crystal	symmetry	system	theory	average volume per atom [A^3/atom]	measured
Ag3Sb	Pmm2	-	DFT (LDA)	18.4	volume 18.69 Å³/atom (diffraction)
SnZnTe2	P-6m2	-	r²SCAN+rVV10+SOC	37.3	-
AlVGe2	R3m	at 5 GPa	DFT-PBEsol	17.0	-
Rb3ScCl6	Fm-3m	-	DFT-PBEsol	33.1	volume 30.52 Å³/atom (293 K, diffraction)
Mo2AlN3	Immm	at 8 GPa	DFT-PBEsol	9.1	-
In2ScAlO6	P4/mmm	-	DFT-PBE	11.9	-
TaVNbCN2	Amm2	+1.5% biaxial strain in the (010) plane	DFT-PBEsol	10.9	-
Ba2YNbO6	P4/mmm	P4/mmm order with 33% unlike pairs	revPBE	16.1	Ba2YNbO6 (Fm-3m): volume 14.99 Å³/atom (diffraction)
cubic perovskite CaNbO3	Pm-3m	-	DFT-r2SCAN	12.8	-
KTaO3	Pm-3m	+1.5% uniaxial strain along [110]	DFT-PBEsol	12.8	unstrained KTaO3 (Pm-3m): volume 12.69 Å³/atom (298 K, diffraction)
PHF2	P212121	-	vdW-DF-cx	11.8	-
Pb2ZrSnO6	P4/mmm	-	WC	14.0	-